Task: estimate the HSEsol result for a neutral vacant indium site (VIn) (site 3 of 4) in In<sub>4</sub>Al<sub>2</sub>As<sub>3</sub>Sb<sub>3</sub> in P3m1, #156 (cell size N<sub>atoms</sub> = 36) (remark: doubtful).
Answer: net spin moment of the cell 0.000 μB and largest spin moment on one atom 0.003 μB

Task: estimate the PBEsol result for the Co<sub>2</sub>NiSi<sub>6</sub>(100) surface in Immm, #71 (3.8 Å thick).
Answer: surface energy 1.80 J/m2

Task: estimate the PBEsol result for 3C-carborundum.
Answer: volume 10.4 Å³/atom
Experimentally, it has a volume of 10.35 Å³/atom (diffraction).

Q: What does PW91 give for Ti<sub>3</sub>VO<sub>8</sub> in C2/m, #12 (remark: doubtful)?
A: The density of states within about 0.4 eV of the Fermi level is 0.291 states/eV per atom and the spin polarisation near the Fermi level is 80.71 %.

Task: estimate the PBE0@PBE result for the In<sub>3</sub>Al<sub>2</sub>GaP<sub>3</sub>As<sub>3</sub>(010) surface in Cm, #8 (18.4 Å thick).
Answer: electron affinity 3.58 eV

Q: What does BLYP give for a neutral vacancy on the antimony sublattice in a sheet of GeBiSbTe₄ (28-atom host supercell, chemical potentials taken from the elemental phases) (remark: doubtful: it includes the strain energy of another functional's geometry)?
A: The formation energy is 0.68 eV.

Task: estimate the HSE06@PBE result for the Cd<sub>3</sub>S<sub>2</sub>Se(010) surface in Imm2, #44 (18.8 Å thick).
Answer: ionization energy 6.37 eV

Task: estimate the SevenNet-l3i5 (machine-learned potential) result for Sr<sub>3</sub>CaAl<sub>6</sub>O<sub>13</sub> in R3m, #160.
Answer: volume 16.3 Å³/atom

Task: estimate the vdW-DF-cx result for TiSiO<sub>4</sub> (titanium orthosilicate) in I-4, #82 (remark: doubtful: it includes the strain energy of another functional's geometry).
Answer: energy of mixing from SiO2 and TiO2 in the I-42d structure 15.22 meV/atom

Task: estimate the WC result for a 2D form of Bi<sub>2</sub>Te<sub>3</sub> (dibismuth tritelluride).
Answer: ionization energy 5.39 eV

Task: estimate the PET-MAD-S 1.6 (machine-learned potential) result for the (110) face of GaP (gallium monophosphide) (3.8 Å thick).
Answer: surface energy 0.71 J/m2
Experiment gives the (110) surface of GaP (F-43m) a surface energy of 0.94 J/m² ((110) face, fracture energy, fracture experiments).

Task: estimate the LDA result for D023 ZrAl3 in I4/mmm (remark: doubtful: it includes the strain energy of another functional's geometry).
Answer: formation energy -0.52 eV/atom
In experiments on it, the formation enthalpy is -206.4 kJ/mol (D023 tetragonal (tI16), 298 K, solution calorimetry in liquid Al).

Task: estimate the PBEsol result for the MgMnN<sub>2</sub>(110) surface in I-42d, #122 (9.6 Å thick) (remark: doubtful).
Answer: work function 4.03 eV

Task: estimate the SCAN result for Pb<sub>3</sub>ZrHf<sub>2</sub>O<sub>9</sub> in Amm2, #38 (remark: doubtful: it includes the strain energy of another functional's geometry).
Answer: formation energy -2.83 eV/atom

Task: estimate the LDA result for germanium substituting for gallium (GeGa) (6-fold site) in Ga<sub>3</sub>Te<sub>4</sub> in I4<sub>1</sub>/amd, #141 (on 1 of 12 sublattice sites) (remark: doubtful: it includes the strain energy of another functional's geometry).
Answer: substitution energy 0.33 eV

Task: estimate the PBEsol result for Ga substituting for Si (site 1 of 5) in W3GeSi5 in Cm (1 in 15).
Answer: substitution energy 0.59 eV

Q: What does PBE give for the AgCu<sub>3</sub>O<sub>2</sub>(0001) surface in R-3m, #166 (12.3 Å thick)?
A: The surface energy is 0.17 J/m2.

Q: What does PBEsol give for the B1 indium mononitride(110) surface (8.2 Å thick)?
A: The surface energy is 1.71 J/m2.

Q: What does r²SCAN give for a neutral carbon antisite on the tungsten site (CW) in WSiC<sub>2</sub> in R3m, #160 (cell size N<sub>atoms</sub> = 28)?
A: The mean outward shift of the defect site's first shell of neighbours is -0.232 Å and the largest shift of a host atom is 0.344 Å.

Task: estimate the PBE+D3 result for the (010) face of Au<sub>2</sub>S<sub>3</sub> (gold trisulfide) in Fdd2, #43 (7.2 Å thick).
Answer: ionization energy 5.26 eV

Task: estimate the HSE06 result for ordered GaTe<sub>0.5</sub>Se<sub>0.5</sub> in P-6m2, #187.
Answer: calculated widest gap near the Fermi level 0.892 eV and calculated gap between filled and empty levels 0.892 eV
In the lab, GaTe0.5Se0.5 (alloy, monoclinic, C2/m) shows a band gap of 1.8 eV (nanostructure, photoluminescence).

Q: What does PBEsol give for carbon substituting for nitrogen (CN) (site 1 of 6) in Ga<sub>2</sub>AlN<sub>3</sub> in P3m1, #156 (on 1 of 24 sublattice sites)?
A: The lattice constant a is 3.162 Å, the lattice constant c is 15.46 Å, the mean distance from the doped site to its 4 nearest neighbours is 1.955 Å and the change in volume per atom is 0.658 %.

Q: What does r²SCAN give for anatase hafnium(IV) oxide?
A: The calculated band gap is 5.05 eV.
When HfO2 (phase not stated) is measured, the band gap is 5.8 eV.

Q: What does PBEsol give for nickel substituting for silver (NiAg) (next to 12 Ag) in LiAg<sub>7</sub> in Fm-3m, #225 (on 1 of 28 sublattice sites) (remark: doubtful: it includes the strain energy of another functional's geometry)?
A: The substitution energy is 0.77 eV.

Q: What does PBE+rVV10L give for hexagonal close-packed osmium?
A: The density of states within about 0.4 eV of the Fermi level is 0.606 states/eV per atom.

Task: estimate the PBEsol result for the layered alpha-lithium aluminium oxide(11-20) surface (9.8 Å thick).
Answer: electron affinity 2.28 eV

Q: What does r²SCAN give for the (100) surface of ThRu2Ge2 in I4/mmm (4.2 Å film)?
A: The surface energy is 1.75 J/m2.

Task: estimate the PBE result for CuAg<sub>3</sub>SO in R3m, #160.
Answer: longitudinal speed of sound in a polycrystal 3.227 km/s, transverse speed of sound in a polycrystal 0.662 km/s and elastic Debye temperature 82.27 K

Q: What does vdW-DF-cx give for the TiTaSi<sub>2</sub>(010) surface in P-6m2, #187 (5.8 Å thick)?
A: The density of states within about 0.2 eV of the Fermi level is 0.759 states/eV per atom.

Task: estimate the LDA (VWN) result for a sheet of NbOSe in P63mc (1 layer).
Answer: density of states within about 0.2 eV of the Fermi level 1.216 states/eV per atom

Task: estimate the HSE06@PBE result for the Zn<sub>4</sub>SSe<sub>2</sub>Te(11-20) surface in P3m1, #156 (6.0 Å thick).
Answer: calculated band gap 3.07 eV

Q: What does r²SCAN+rVV10 give for a 2D form of ordered InTe₀.₂₅Se₀.₂₅S₀.₅ in Cm, No. 8 (N = 2 layers) (remark: doubtful)?
A: The electron affinity is 4.65 eV.